DFT results

RbMgCsF4 (space group I4mm) / DFT (r2SCAN) (remark: without LO-TO splitting) / highest optical phonon frequency at Γ: 449 cm^-1
rhombohedral SrTiO3 (space group R-3), ε_biax = +3% in the (10-10) plane / DFT-PBEsol (remark: without LO-TO splitting) / highest optical phonon frequency at Γ: 674 cm^-1; vs lab value: unstrained SrTiO3 (cubic perovskite, Pm-3m): highest zone-centre phonon 546.1 cm⁻¹ (single crystal, 300 K, FTIR reflectivity)
trigonal SnGe5Se5Te (space group P3m1) / PET-OMAD-S (machine-learned potential) (remark: without LO-TO splitting) / highest optical phonon frequency at Γ: 192 cm^-1
orthorhombic CdZnHg2STe3 (space group Amm2) / PET-OMat-S (machine-learned potential) (remark: without LO-TO splitting) / highest optical phonon frequency at Γ: 211 cm^-1
CuAlTe2 (space group R3m) / DFT (r2SCAN) (remark: without LO-TO splitting) / highest optical phonon frequency at Γ: 374 cm^-1
WZrSiGe (space group Pmm2) / DFT-PBEsol (remark: without LO-TO splitting) / highest optical phonon frequency at Γ: 393 cm^-1
rhombohedral Pb3SnS4 (space group R-3m) / BEEF-vdW (remark: without LO-TO splitting) / highest optical phonon frequency at Γ: 226 cm^-1
monoclinic AsS2 (space group C2/m) / rVV10 (remark: without LO-TO splitting) / highest optical phonon frequency at Γ: 440 cm^-1
orthorhombic ZrSnO4 (space group Cmmm) / rigid-ion Morse (force field) (remark: without LO-TO splitting) / highest optical phonon frequency at Γ: 895 cm^-1
tetragonal MgLi2SnTe4 (space group I-4), at 2 GPa / hybrid DFT (HSE06) (remark: without LO-TO splitting) / highest optical phonon frequency at Γ: 362 cm^-1
trigonal Rb6OTe2 (space group P-3m1) / DFT (r2SCAN) (remark: without LO-TO splitting) / highest optical phonon frequency at Γ: 262 cm^-1
tetragonal Ga3BN2P2 (space group P-4m2) / MACE-MPA-0 (machine-learned potential) (remark: without LO-TO splitting) / highest optical phonon frequency at Γ: 464 cm^-1
orthorhombic Gd2Co2Si5Ge (space group Amm2) / DFT (r2SCAN) (remark: without LO-TO splitting) / highest optical phonon frequency at Γ: 422 cm^-1
tetragonal NbRh (space group P4/mmm), applied [100]–[001] shear of +1.2% / vdW-DF-cx (remark: without LO-TO splitting) / highest optical phonon frequency at Γ: 229 cm^-1
ZrNbVN3 (space group Cm) / PET-OMAD-S (machine-learned potential) (remark: without LO-TO splitting) / highest optical phonon frequency at Γ: 643 cm^-1
rhombohedral Cu2TeCl6 (space group R-3) / DFT (LDA) (remark: without LO-TO splitting) / highest optical phonon frequency at Γ: 293 cm^-1
tetragonal Sc4AuIn3 (space group P4/mmm) / PET-MAD-S 1.6 (machine-learned potential) (remark: without LO-TO splitting) / highest optical phonon frequency at Γ: 240 cm^-1
rhombohedral Ga2B2P3Sb (space group R3m) / DFT (r2SCAN) (remark: without LO-TO splitting) / highest optical phonon frequency at Γ: 752 cm^-1
Ca2N2F (space group C2/c), -1% biaxial strain in the (001) plane / DFT (r2SCAN) (remark: without LO-TO splitting) / highest optical phonon frequency at Γ: 1259 cm^-1
Pb2TaO4 (space group I4/mmm), at 2 GPa / MACE-MPA-0 (machine-learned potential) (remark: without LO-TO splitting) / highest optical phonon frequency at Γ: 523 cm^-1
PbZrF6 (space group Fm-3m) / PET-MAD-S 1.6 (machine-learned potential) (remark: without LO-TO splitting) / highest optical phonon frequency at Γ: 606 cm^-1
orthorhombic ZrMo2Si6 (space group C222) / DFT-PBEsol (remark: without LO-TO splitting) / highest optical phonon frequency at Γ: 412 cm^-1
hexagonal Ca3As2P (space group P-62m), -0.75% [0001] uniaxial strain / DFT (r2SCAN) (remark: without LO-TO splitting) / highest optical phonon frequency at Γ: 411 cm^-1
rhombohedral KPt2Se3 (space group R-3m), lattice parameters set to RbPt2Se3 values / DFT-PBEsol (remark: without LO-TO splitting) / highest optical phonon frequency at Γ: 228 cm^-1